{"compound": "SnSiGe2(11-20) surface", "space_group": "No. 160", "system": "8.2-Å-thick slab passivated with hydrogen", "method": "PBE", "electron affinity [eV]": 3.49}
{"compound": "silica", "space_group": "No. 1", "system": "point defect Sb_Si (site 3 of 4), 1 of 8 replaced", "method": "PBE", "lattice constant a [Å]": 4.979, "lattice constant b [Å]": 7.149, "lattice constant c [Å]": 6.840, "mean distance from the doped site to its 4 nearest neighbours [Å]": 1.999, "change in volume per atom [%]": 1.987}
{"compound": "CaLaCd2", "space_group": "No. 225", "system": "neutral point defect Ca_La, 32-atom supercell", "method": "r2SCAN", "mean outward shift of the defect site's first shell of neighbours [Å]": -0.016, "largest shift of a host atom [Å]": 0.029}
{"compound": "HfSSe", "space_group": "No. 11", "system": "2D sheet, number of layers: 3", "method": "PBE+rVV10L", "ionization energy [eV]": 5.84}
{"compound": "MoSeTe", "space_group": "No. 187", "system": "point defect Bi_Te, 1 of 8 replaced", "method": "PET-OMat-S+D3(BJ) (machine-learned potential)", "substitution energy [eV]": 1.07}
{"compound": "HfTi4N5", "space_group": "No. 166", "method": "PBEsol", "density of states within about 0.4 eV of the Fermi level [states/eV per atom]": 0.394}
{"compound": "WMo2(100) surface", "space_group": "No. 69", "system": "film thickness 7.8 Å", "method": "r2SCAN", "mean distance to the nearest neighbour [Å]": 2.597, "distance between the film's outermost nuclei [Å]": 6.139, "shortest distance between two atoms [Å]": 2.489}
{"compound": "wurtzite lithium bromide", "system": "neutral point defect V_Li, 36-atom supercell", "method": "r2SCAN+rVV10", "net spin moment of the cell [μB]": 1, "largest spin moment on one atom [μB]": 0.147}
{"compound": "MoSnS4", "space_group": "No. 187", "system": "point defect Sb_Sn, 1 of 4 replaced", "method": "r2SCAN+rVV10", "remark": "doubtful: it includes the strain energy of another functional's geometry", "substitution energy [eV]": 1.03}
{"compound": "wurtzite beryllium oxide(10-10) surface", "system": "film thickness 18.7 Å", "method": "HSE06@PBE", "ionization energy [eV]": 8.45}
{"compound": "MgCd2Zn3O6", "space_group": "No. 47", "method": "PBEsol", "density [g/cm³]": 6.847, "mean distance to the nearest neighbour [Å]": 2.172, "lattice constant a [Å]": 3.118, "lattice constant b [Å]": 4.469, "lattice constant c [Å]": 9.420, "mean distance from Mg to its 6 nearest neighbours [Å]": 2.218}
{"compound": "scandium tantalate", "space_group": "No. 15", "system": "neutral point defect V_O (4-fold site), 24-atom supercell", "method": "HSE06", "calculated widest gap near the Fermi level [eV]": 2.986, "calculated gap between filled and empty levels [eV]": 2.061}
{"compound": "Ni3Te2(001) surface", "space_group": "No. 11", "system": "film thickness 15.2 Å", "method": "PBE", "calculated band gap [eV]": 0.00}
{"compound": "LiGaGe", "space_group": "No. 216", "method": "r2SCAN", "volume [Å³/atom]": 17.7, "experiment": "LiGaGe (P63mc): volume 17.07 Å³/atom (diffraction)"}
{"compound": "bismuth antimonide(11-20) surface", "space_group": "No. 160", "system": "film thickness 9.0 Å", "method": "PBEsol+D3(BJ)", "ionization energy [eV]": 4.28}
{"compound": "FeB-type titanium monosilicide", "space_group": "No. 62", "system": "point defect In_Si, 1 of 16 replaced", "method": "RPBE", "density of states within about 0.4 eV of the Fermi level [states/eV per atom]": 0.455}
{"compound": "GaAl2Sb3(11-20) surface", "space_group": "No. 156", "system": "film thickness 4.4 Å", "method": "PBEsol", "ionization energy [eV]": 4.93}
{"compound": "Ti2MnCo", "space_group": "Fm-3m", "method": "PBEsol", "lattice constant a [Å]": 5.857}
{"compound": "GeSi4C", "space_group": "No. 156", "system": "neutral point defect O_i, 24-atom supercell", "method": "PBEsol", "density of states within about 0.4 eV of the Fermi level [states/eV per atom]": 0.109}
{"compound": "InCl", "space_group": "Cmcm", "system": "(100) surface, 4.3 Å film", "method": "r2SCAN", "mean distance to the nearest neighbour [Å]": 2.821, "distance between the film's outermost nuclei [Å]": 2.177, "shortest distance between two atoms [Å]": 2.821}
{"compound": "NbBSi2(11-20) surface", "space_group": "No. 160", "system": "film thickness 7.8 Å", "method": "PBEsol", "work function [eV]": 4.39}
{"compound": "GaAl2P3(010) surface", "space_group": "No. 44", "system": "film thickness 11.6 Å", "method": "LDA", "ionization energy [eV]": 5.63}
{"compound": "HfZrTi2O8", "space_group": "P1", "method": "LDA", "remark": "doubtful: it includes the strain energy of another functional's geometry", "energy of mixing from ZrTiO4 and HfTiO4 in the Pc structure [meV/atom]": 0.281}
{"compound": "rubidium hexaiodoplatinate(111) surface", "space_group": "No. 225", "system": "film thickness 19.3 Å", "method": "PBEsol", "calculated band gap [eV]": 0.41, "experiment": "bulk Rb2PtI6 (Fm-3m): band gap 1.33 eV (powder)"}